{"formula": "bcc W", "xc": "DFT-PBEsol", "average volume per atom [Å3/atom]": 15.7, "experiment": "volume = 15.85 Å³/atom (diffraction)"}
{"formula": "Ga2CS", "sg": "P3m1", "xc": "PET-OMat-S (machine-learned potential)", "average volume per atom [Å3/atom]": 16.5}
{"formula": "Ruddlesden–Popper Ba3Sn2O7", "xc": "PET-OMat-S (machine-learned potential)", "average volume per atom [Å3/atom]": 16.1}
{"formula": "FeBiI", "sg": "Pmn21", "case": "-2.25% uniaxial strain along [001]", "xc": "PET-OMat-S (machine-learned potential)", "average volume per atom [Å3/atom]": 24.5}
{"formula": "cubic GaP", "xc": "MS2", "average volume per atom [Å3/atom]": 20.2, "experiment": "volume = 20.24 Å³/atom (diffraction)"}
{"formula": "W2SeTe3", "sg": "Pm", "case": "+1.5% uniaxial strain along [010]", "xc": "rev-vdW-DF2", "average volume per atom [Å3/atom]": 25.0}
{"formula": "ZrSi3O8", "sg": "Immm", "xc": "DFT-r2SCAN", "average volume per atom [Å3/atom]": 9.1}
{"formula": "L12 PdAu3", "xc": "AM05", "average volume per atom [Å3/atom]": 16.2}
{"formula": "Ge5SiN8", "sg": "R-3m", "case": "-1% (10-10) biaxial strain", "xc": "MACE-MPA-0 (machine-learned potential)", "average volume per atom [Å3/atom]": 9.7}
{"formula": "TaNb3As2P2", "sg": "Cm", "case": "-1% (001) biaxial strain", "xc": "DFT-PBEsol", "average volume per atom [Å3/atom]": 16.1}
{"formula": "Co4Ni3Al7", "sg": "P3m1", "xc": "DFT-PBE", "average volume per atom [Å3/atom]": 12.9}
{"formula": "Ga3AlN4", "sg": "P-43m", "case": "+0.5% uniaxial strain along [111]", "xc": "DFT-PBEsol", "average volume per atom [Å3/atom]": 11.2}
{"formula": "Y2InGaS6 (yttrium indium gallium sulfide)", "sg": "P-6m2", "xc": "revTPSS", "average volume per atom [Å3/atom]": 23.9}
{"formula": "zinc-blende CdTe", "sg": "F-43m", "xc": "DFT-r2SCAN", "average volume per atom [Å3/atom]": 35.3, "experiment": "volume = 34.01 Å³/atom (diffraction)"}
{"formula": "Zn3SeTe2", "sg": "P3m1", "case": "+1% (0001) biaxial strain", "xc": "DFT-PBEsol", "average volume per atom [Å3/atom]": 26.5}
{"formula": "low quartz (SiO2)", "xc": "PBE+D3(BJ)", "average volume per atom [Å3/atom]": 12.0, "experiment": "volume = 12.54 Å³/atom (diffraction)"}